Computed values

compound  symmetry  system  method  remark  result  lab value
YGaCO  R-3m  -  PBEsol  -  hole mass (harmonic mean over directions) 0.291 m_e; shear modulus (Hill average) 98.08 GPa; Young's modulus (Hill average) 243.4 GPa; elastic constant C11 310.3 GPa; elastic constant C12 77.26 GPa  -
trigonal Si$_3$C  #156  at 10 GPa  PBEsol  -  resistivity times mean free path, ρλ (in the basal plane) 10.22 10⁻¹⁶ Ω m²; resistivity times mean free path, ρλ (along c) 15.29 10⁻¹⁶ Ω m²  -
YInGe2O7  C2  +1% biaxial strain in the (001) plane  r2SCAN+rVV10+SOC  -  energy relative to the unstrained cell 1.510 meV/atom; mean in-plane stress, positive in tension 1.811 GPa  -
hexagonal CuTiGe  #189  on the lattice of TiPdGe  PBEsol  doubtful  resistivity at 300 K 143.4 μΩ cm  -
monoclinic VMg$_5$O$_6$  #12  -  MACE-MPA-0 (machine-learned potential)  without LO-TO splitting  highest zone-center phonon frequency 494 cm⁻¹  -
orthorhombic Sc$_2$SiAl  #51  on the lattice of Sc2GaAl  HSE06  -  density of states within about 0.2 eV of the Fermi level 0.577 states/eV per atom  -
tetragonal Ir$_3$PtSc$_4$  #139  -  r2SCAN  -  density 11.72 g/cm³; mean distance to the nearest neighbour 2.789 Å; lattice constant a 4.485 Å; lattice constant c 13.40 Å; mean distance from the Pt site to its 8 nearest neighbours 2.809 Å  -
tetragonal AlNb$_2$  #139  on the lattice of Nb2In  LDA  -  density of states within about 0.2 eV of the Fermi level 1.090 states/eV per atom; mean Fermi velocity 2.995 10⁵ m/s  -
rhombohedral Zn$_3$BeS$_3$Se  #160  -  PBEsol  -  static dielectric constant 8.9  -
monoclinic NiZrHfS$_4$  #8  -  r2SCAN  without LO-TO splitting  highest zone-center phonon frequency 377 cm⁻¹  -
trigonal PdCsO$_6$Br  #149  -  mBEEF  -  volume 16.6 Å³ per atom  -
NaIO3  R3m  -  r2SCAN+D4  -  static dielectric constant 7.2  -
monoclinic PtZrHf$_2$Se$_7$Te  #6  -  HSE06+D3(BJ)  doubtful: it includes the strain energy of another functional's geometry  formation energy -1.14 eV per atom  -
tetragonal Al$_2$AgLi  #123  on the lattice of PdAgAl2  r2SCAN  -  mean distance to the nearest neighbour 2.675 Å; mean distance from the Li site to its 8 nearest neighbours 2.649 Å  -
hexagonal AlTi$_4$SiN$_2$  #187  -  v2-sregTM  -  density of states within about 0.2 eV of the Fermi level 0.451 states/eV per atom  -
monoclinic BiAsSe  #12  at 1 GPa  r2SCAN+D3(BJ)  without LO-TO splitting  highest zone-center phonon frequency 226 cm⁻¹  -
TaTi5C3  P31m  -  HSE06  -  formation energy -0.75 eV per atom  -
monoclinic Ru$_3$Fe  #12  -  r2SCAN  not the ground state  net magnetic moment 0.62 μB per atom  -
RbScGeCl6  P312  -2.25% biaxial strain in (10-10), no Poisson relaxation  GW (G0W0@PBE)  -  calculated band gap 5.70 eV  -
monoclinic AlAuS$_2$  #15  -  r2SCAN  -  hole mass (harmonic mean over directions) 0.461 m_e  -
trigonal Mo$_3$HfC$_2$N$_2$  #164  on the lattice of NbMo3C2N2  r2SCAN  -  density of states within about 0.2 eV of the Fermi level 0.232 states/eV per atom  -
monoclinic HgCdMgS$_3$  #8  -  PBEsol  -  hole mass (harmonic mean over directions) 0.339 m_e; shear modulus (Hill average) 16.99 GPa; Young's modulus (Hill average) 46.55 GPa; Poisson's ratio (Hill average) 0.370; longitudinal speed of sound in a polycrystal 4.077 km/s  -
tetragonal TiSiS$_4$  #141  -  PBEsol  -  volume 18.8 Å³ per atom  -
Y2PdAg  P4/mmm  -  r2SCAN  -  density of states within about 0.2 eV of the Fermi level 0.716 states/eV per atom; mean Fermi velocity 5.695 10⁵ m/s; Drude plasma energy (mean over directions) 5.824 eV; Drude plasma energy (in the basal plane) 5.861 eV; Drude plasma energy (along c) 5.749 eV; resistivity times mean free path, ρλ (mean over directions) 9.362 10⁻¹⁶ Ω m²  -
hexagonal InScSe$_2$  #194  -2% biaxial strain in the (0001) plane  r2SCAN  -  lowest optical phonon at the zone centre (negative if imaginary) 35.74 cm⁻¹  -
trigonal ordered Hg$_{0.5}$Mg$_{0.5}$Se  #156  -  PBEsol  -  lowest optical phonon at the zone centre (negative if imaginary) 20.24 cm⁻¹  -
triclinic ordered PtI$_{0.75}$Br$_{1.25}$  #1  -  WC  doubtful: it includes the strain energy of another functional's geometry  energy of mixing from PtI2 and PtBr2 in the P21/c structure 6.722 meV/atom  -
Sn3O4  Pbam  -  DD-r2SCANH  -  calculated smallest direct gap 2.382 eV  -
α-Ti$_3$C$_2$Si  -  -  HSE03  -  volume 11.8 Å³ per atom  volume 12.06 Å³/atom (diffraction)
monoclinic Sn$_3$Ba$_2$O$_8$  #12  +1.5% biaxial strain in the (001) plane  HISS  -  volume 16.1 Å³ per atom  -
trigonal HgNaLiF$_6$  #149  -  r2SCAN+SOC  -  formation energy -1.86 eV per atom  -
hexagonal Al$_2$Ti$_6$As  #189  -  PBEsol  without LO-TO splitting  highest zone-center phonon frequency 379 cm⁻¹  -